Within revTPSS, LaNi2ZnAl4 (Immm) is found to have an atomic volume of 16.6 Å3/atom. Within DFT-r2SCAN, the (112) surface of Fe2CoAl4 (I4/mmm) is found to have a specific surface energy of 1.88 J/m². Within r2SCAN+U, Mo₂V₂O₁₁ (#62) is found to have a density of 3.45 g/cm³ and an energy relative to the most stable decomposition products of 19 meV atom⁻¹. Within r2SCAN+rVV10, for its lowest face, AuCs₃Ge₄ (#59) is found to have a surface energy γ of 0.30 J/m² and an E_vac − E_VBM for this surface of 1.14 eV. Within r2SCAN+U+rVV10, Cr₂NiCuO₈ (#12) (remark: the magnetic order is undecided) is found to have a maximum local magnetic moment of 1.64 Bohr magnetons, a μ0M of 0.00 T and a min(E_non-FM) − EFM of -22 meV per magnetic atom. Within r2SCAN+U, Sr₂GeO₄ (#139) is found to have a density of 5.70 g/cm³ and an energy relative to the most stable decomposition products of 75 meV atom⁻¹. Within the study of a defect (r2SCAN, against HSE06's band edges, with one trapped carrier's self-interaction removed), the point defect Mgᵢ in TaAlO₄ (#12) is found to have a defect formation energy E_f (EF at midgap, most favorable chemical potentials) of -0.56 eV and a midgap interstitial formation energy E_form relative to the elemental phase of -2.56 eV. Within DFT-r2SCAN, the (211) surface of TaNb (Pm-3m) is found to have a work function Φ of 3.79 eV. Within DFT-r2SCAN, Zr₄LiN₅ (#87) is found to have a density of 6.28 g/cm³, an energy relative to the most stable decomposition products of -6 meV atom⁻¹, an atomisation energy per atom of 6.64 eV/atom and a density of states at the Fermi level of 0.21 per eV per atom. Zn₇BeFe₄P₈O₃₂ (#1) was studied in r2SCAN+U, where its atomic volume equals 11.9 Å3/atom. CdHgTe₂ (#12) was studied in DFT-r2SCAN, where its magnetic moment equals 0.00 μB per atom. Within DFT-r2SCAN, Heusler InAu₂Gd is found to have an atomic volume of 21.4 Å3/atom. Experimentally, it has a volume of 20.89 Å³/atom (diffraction). Ti₂Sc₂O₇ (#227) was studied in r2SCAN+U, where its atomic volume equals 10.7 Å3/atom. Within r2SCAN, without spin-orbit coupling, over all directions, Sc₂CaS₄ (#62) is found to have a conduction-band effective mass of 0.70 mₑ. The (123) surface of Ti5Rh6Al (Immm) was studied in DFT (LDA), where its specific surface energy equals 2.12 J/m². V₂TaO (#63) (non-spin-polarized) was studied in DFT-r2SCAN, where its atomic volume equals 12.1 Å3/atom.